Simulation summary

At the EAM (force field) level, TiNi₂Al₅ (I4/mmm) (remark: doubtful: it relaxed to a cell whose proportions differ from the given one's by over 8%) shows a B0 of 72 GPa.

According to HSE06, FeCoNi₆ (Cmcm) (ε_biax = -0.5% in the (010) plane) has a density of states within about 0.4 eV of the Fermi energy of 0.330 states/eV per atom, a spin polarization around the Fermi energy of -38.71 % and a largest atomic spin magnetic moment of 3.393 μ_B.

According to MACE-MPA-0 (machine-learned potential), Ba₂Pd₆GaAs (R3̄m) (uniaxial strain ∥ [0001]: -1.5%) has a mean atomic volume of 23 Å³/atom.

According to r2SCAN+D3(BJ), AgTi₄ (R3̄m) (in the unit cell of AgAl₄) has a density of states within about 0.2 eV of the Fermi energy of 1.147 states/eV per atom.

At the N12 level, SrPdF₆ (R3̄m) shows a mean atomic volume of 13 Å³/atom.

At the PBEsol level, IrCo2PtAl4 (R-3m) shows a density of states within about 0.2 eV of the Fermi energy of 0.378 states/eV per atom, a spin polarization around the Fermi energy of 48.96 % and a largest atomic spin magnetic moment of 0.661 μ_B.

According to HSE06, LaCu₃O₄ (Pm3̄n) has a ΔEf of -1.3 eV atom⁻¹.

According to HISS, CuV₂O₆ (P1̄) (uniaxial strain ∥ [001]: -1%) (remark: doubtful) has a me* of 2.32 m0.

At the PBEsol level, TaNbW₆ (Cmmm) (remark: doubtful) shows a density of states within about 0.2 eV of the Fermi energy of 0.338 states/eV per atom.

According to r2SCAN, Pb₂WTiO₆ (C2/m) has a volumetric mass density of 9.810 g cm⁻³, a mean nearest-neighbour (NN) spacing of 2.137 Å, a lattice parameter a of 9.737 Å, a length of lattice vector b of 5.621 Å, a unit-cell parameter c of 5.623 Å and a β (conventional cell) of 125.3 deg.

At the vdW-DF3-opt1 level, Ca5Ga4Sn (P4/mmm) shows a density of states within about 0.2 eV of the Fermi energy of 0.445 states/eV per atom.

At the RPA@r2SCAN level, HfV₂C₂ (R3̄m) (remark: doubtful: it includes the strain energy of another functional's geometry) shows a ΔEf of -0.6 eV atom⁻¹.

At the GLLB-SC level, ilmenite-type CaSnO₃ (+2.25% shear, axes [0001] and [11̄00]) shows a calculated direct band gap of 6.168 eV.

According to r2SCAN, spinel CoCr₂O₄ (Fd3̄m) (remark: not the ground state) has a mean atomic volume of 10 Å³/atom. Experiment gives CoCr2O4 (Fd-3m) a volume of 10.34 Å³/atom (diffraction).

At the rVV10 level, C₄H₅N₃O₂ (P1) (at 3 gigapascals) (remark: doubtful: it relaxed to a cell whose proportions differ from the given one's by over 8%) shows a lowest zone-center optical phonon frequency (negative if imaginary) of 111.2 1/cm.

According to MACE-MPA-0 (machine-learned potential), LuNbO₄ (P2/c) has a ΔEf of -3.3 eV atom⁻¹.

According to mBEEF, KAcFeH₆ (P3m1) (remark: doubtful: it relaxed to a cell whose proportions differ from the given one's by over 8%) has a mean atomic volume of 13 Å³/atom.

At the HSE06 level, BaCaBiF (P4/nmm) shows a mean atomic volume of 31 Å³/atom.

According to SOGGA, RuIr₃Co₄ (C2/m) (120° magnetic spiral) has a magnetization M of 0.0 μB per atom.

According to r2SCAN+D3(BJ), C₁₂H₁₆ZnN₂S₈ (C2/m) (remark: doubtful) has a directionally averaged hole effective mass (harmonic mean) of 2.643 m0.

According to v2-sregTM, TiCo₇ (P6̄m2) (ε_biax = +1.5% in the (0001) plane) (remark: doubtful) has a magnetization M of 1.1 μB per atom.

According to rVV10, C₄H₅AsO₄S (P1̄) has a volumetric mass density of 2.082 g cm⁻³, a mean nearest-neighbour (NN) spacing of 1.282 Å, a lattice parameter a of 6.386 Å, a unit-cell parameter c of 8.802 Å and an average distance from the As site to the atoms in its nearest-neighbour shell of 1.538 Å.

At the PET-OMat-S (machine-learned potential) level, PdCuIn₂Bi₄ (P3m1) shows a mean atomic volume of 28 Å³/atom.

At the r2SCAN level, Nb5Mo (P4/mmm) (+5.4% shear strain between [001] and [110]) shows a mean nearest-neighbour (NN) spacing of 2.739 Å, a shortest Mo–neighbor distance in the first coordination shell of 2.725 Å and a longest Mo–X distance (X = first-shell neighbor) of 2.862 Å.

According to SCAN, YTeSe2O (P4/nmm) has a density of states within about 0.2 eV of the Fermi energy of 0.141 states/eV per atom.

At the LDA level, C2H6Cl5TaTe (Cmc21) (at 1 GPa) shows a calculated band gap of 1.6 eV.

According to HSE06, BeMg₂SeTe₂ (Imm2) (+2.4% (010) biaxial strain, out-of-plane dimension fixed) has a calculated direct band gap of 2.698 eV, a median ħω of optical transitions of 6.136 eV, an energy relative to the unstrained structure of 9.656 meV per atom and an average in-plane stress (tensile positive) of 2.286 GPa.

According to BLYP+D3(BJ), In₂TeSe (P6̄m2) (remark: without LO-TO splitting) has a highest optical phonon frequency at Γ of 214 1/cm.

At the r2SCAN level, Fe3Pt2Ni (C2/m) (at 3 GPa) shows a magnetization M of 1.7 μB per atom.

According to r2SCAN, Ca₂Ni₆SnC (R3̄m) (ε_biax = +1.2% in the (0001) plane) has an ε⊥ (normal to the (0001) plane) of -1.182 %.

At the AM05 level, HfZn₇ (Fm3̄m) shows a density of states within about 0.2 eV of the Fermi energy of 0.620 states/eV per atom.

According to r2SCAN, Zr₁₀Cu₄InGa (Cmmm) (at 15 gigapascals) has a longest Ga–X distance (X = first-shell neighbor) of 2.987 Å and a relative change in volume ΔV/V0 of -10.60 %.